{"formula": "Sc2MnCo3", "sg": "P-3m1", "xc": "mBEEF", "remark": "doubtful: it includes the strain energy of another functional's geometry", "E_form [eV/atom]": -0.32}
{"formula": "Co3Ni2Cu", "sg": "P3m1", "xc": "MGGAC", "density of states within about 0.2 eV of the Fermi energy [states/eV per atom]": 0.781, "spin polarization P close to the Fermi level [%]": -65.32, "highest spin magnetic moment among all atomic sites [Bohr magnetons]": 1.977}
{"formula": "Fe6Co2PdNi", "sg": "P4mm", "xc": "MACE-MPA-0 (machine-learned potential)", "bulk modulus B [GPa]": 187}
{"formula": "C18H12N4", "sg": "P-1", "case": "at 2 GPa", "xc": "rVV10", "average electron effective mass [m_e]": 0.77}
{"formula": "LaNiBi2", "sg": "P4/nmm", "case": "on the lattice of LaNiSb2", "xc": "optB88-vdW", "density of states within about 0.2 eV of the Fermi energy [states/eV per atom]": 0.668}
{"formula": "titanite-type CaGe2O5", "sg": "C2/c", "xc": "r²SCAN", "average volume per atom [Å^3/atom]": 11.5, "observed": "CaGe2O5 (P1): volume 11.28 Å³/atom (diffraction)"}
{"formula": "Cd2GeSe4", "sg": "Ama2", "xc": "PET-OMAD-S (machine-learned potential)", "E_form [eV/atom]": -0.34}
{"formula": "LaGe4C4", "sg": "P-6m2", "xc": "N12", "density of states within about 0.2 eV of the Fermi energy [states/eV per atom]": 0.393}